DFT results

| Crystal | Space group | Case | Functional | Remark | Result | observed |
|---|---|---|---|---|---|---|
| C3H5NTe2 | No. 2 | - | HSE06+D3(BJ) | - | lowest optical phonon at the zone centre (negative if imaginary) 31.39 cm⁻¹ | - |
| CuPt-ordered Ga2PAs | - | P = 2 GPa | DFT-r2SCAN | - | hole mass (harmonic mean over directions) 0.183 m_e | - |
| Ga4Al4TeSe7 | No. 156 | (0001) plane strained biaxially by -0.75% | r2SCAN+D3(BJ) | - | volume 25.1 Å³/atom | - |
| Pb2Sn3O8 | No. 12 | - | DFT-PBEsol | - | static permittivity 13.8 | - |
| CH6N4O4 | No. 14 | P = 6 GPa | optB88-vdW | - | theoretical band gap 1.84 eV | - |
| CaCuAs | No. 109 | - | DFT-PBEsol | - | volume 19.7 Å³/atom | - |
| Ga4AsBi3 | No. 160 | - | DFT-HSE06 | - | density of states within about 0.2 eV of the Fermi level 0.039 states/eV per atom | - |
| C8H8OS2 | No. 2 | (001) plane strained biaxially by +0.5% | r2SCAN+D3(BJ) | - | hole mass (harmonic mean over directions) 4.308 m_e; energy relative to the unstrained cell -0.020 meV/atom; mean in-plane stress, positive in tension 0.111 GPa | - |
| SbSO | I4/mmm | - | optB86b-vdW | doubtful: it includes the strain energy of another functional's geometry | energy of formation -0.90 eV/atom | - |
| Ba6Ni5O15 | No. 155 | - | DFT (LDA) | doubtful: it includes the strain energy of another functional's geometry | energy of formation -2.12 eV/atom | - |
| cubic caesium lead chloride | No. 221 | - | MACE-MPA-0 (machine-learned potential) | - | volume 38.1 Å³/atom | volume 35.22 Å³/atom (diffraction) |
| Ta2HfVC3 | Cm | - | PBEsol+DMFT | - | theoretical band gap 0.00 eV | - |